Calculated properties

DFT-r2SCAN predicts that TiNb4Ge3 (I4/mcm) has a calculated density of 8.07 g/cm^3, an E_coh of 5.84 eV atom⁻¹ and an electronic density of states at the Fermi level N(E_F) of 0.609 per eV per atom. DFT-PBE predicts that ScNb9 (P4/mmm) has an E_form of 0.05 eV atom⁻¹. DFT-r2SCAN predicts that a H_i center in orthorhombic Pd2PrY (Pmmn) (remark: 4f moments left out) has an E_bind (single H interstitial) of 0.46 eV, a relaxation volume of one H interstitial of 1.3 Å3 and a difference in total cell magnetic moment (with minus without one interstitial H atom) of 0.00 μB. DFT-r2SCAN predicts that rhombohedral O3SrTi (R3c) has a net magnetic moment μ of 0.00 μB/atom. an estimate of Eu²⁺'s light (r2SCAN+U ΔSCF and a learned potential's force constants) gives hieratite (F6K2Si) an estimated FWHM of the Eu²⁺ emission band at 300 K of 164 meV. DFT-PBEsol predicts that monoclinic CaCo2O4 (P21/m) has an E_form of -1.73 eV atom⁻¹. DFT-r2SCAN gives HfO2: polar orthorhombic HfO2 with 5 H added, in charge state +1, structure 84aa35 a relative energy (starting structure = 0) of -0.08 eV. DFT-r2SCAN gives tetragonal Au2MgS2 (P41212) an E_form of -0.72 eV atom⁻¹. PET-MAD (on structures that it relaxed, not DFT) gives the (1 1 1) surface plane of cubic DyMgNi4 (F-43m) a N2 dissociation barrier starting from the gas-phase molecule, with energies and relaxed structures from a machine-learned interatomic potential of 0.22 eV and a dissociation barrier of adsorbed N2 (MLIP, on MLIP-relaxed structures) of 1.55 eV. optB86b-vdW predicts that RbLiO (P4/nmm) has an E_form of -1.52 eV atom⁻¹. DFT-PBE gives antiperovskite CdNNi3 a volume of 11.5 Å³ per atom. Measurements on CdNNi3 (Pm-3m) find a volume of 11.40 Å³/atom (diffraction). DFT-r2SCAN gives tetragonal N2SbTh2 (I4/mmm) an E_form of -1.75 eV atom⁻¹. DD-r2SCANH with spin-orbit coupling predicts that Sc2HfO4I2 (P-3m1) has a DD-r2SCANH minimum direct gap minus fundamental gap of 0.47 eV. r2SCAN+rVV10 gives the (0 0 1) surface plane of tetragonal CsPdSi (P4/nmm) a work function of 1.92 eV. VASP (PBEsol, Makov-Payne) predicts that Sn in Al36Ga12N48 at +1% strain has a (+/−) transition level depth of 0.0409 eV, an effective electron correlation energy U of 0.0186 eV and an optical ionization energy E_opt of 1.19 eV. r2SCAN+rVV10 gives tetragonal CuNaTe (P4/nmm) a volume of 22.1 Å³ per atom. In experiments on it, the volume is 22.73 Å³/atom (diffraction).